{"compound": "CdCu2O3", "space_group": "Pmmn", "method": "DFT (PBEsol)", "volume [Å³ per atom]": 12}
{"compound": "BeCd2SeTe2", "space_group": "I-4m2, No. 119", "method": "r2SCAN meta-GGA", "volume [Å³ per atom]": 29}
{"compound": "Zn3HgS2Se2", "space_group": "C2, No. 5", "method": "Stillinger-Weber (force field)", "volume [Å³ per atom]": 23}
{"compound": "Hg2MgBe2Se3Te2", "space_group": "Cm, No. 8", "method": "rSCAN", "volume [Å³ per atom]": 26}
{"compound": "rubidium silver chloride (Rb2AgCl7)", "space_group": "C2/m, No. 12", "method": "HSE06 hybrid DFT", "volume [Å³ per atom]": 33}
{"compound": "Al5N2PAs2", "space_group": "Imm2", "method": "r2SCAN meta-GGA", "volume [Å³ per atom]": 16}
{"compound": "cesium rubidium silver telluride (CsRbAg6Te4)", "space_group": "C2/m, No. 12", "method": "DFT (PBEsol)", "volume [Å³ per atom]": 36}
{"compound": "BiVO4", "space_group": "C2", "method": "DFT (PBEsol)", "volume [Å³ per atom]": 15, "measured": "BiVO4 (Pbcn): volume 13.44 Å³/atom (diffraction)"}
{"compound": "SrSnO3", "space_group": "R-3c", "method": "rigid-ion Morse (force field)", "volume [Å³ per atom]": 13, "measured": "SrSnO3 (Pnma): volume 13.13 Å³/atom (diffraction)"}
{"compound": "strontium calcium copper oxide (SrCaCu4O4)", "space_group": "I-4m2, No. 119", "method": "HSE06 hybrid DFT", "volume [Å³ per atom]": 14}
{"compound": "intermetallic Pd3Ni4", "space_group": "R3m, No. 160", "method": "r2SCAN meta-GGA", "volume [Å³ per atom]": 13}
{"compound": "TaWSi", "space_group": "P-62m", "method": "r2SCAN meta-GGA", "volume [Å³ per atom]": 15}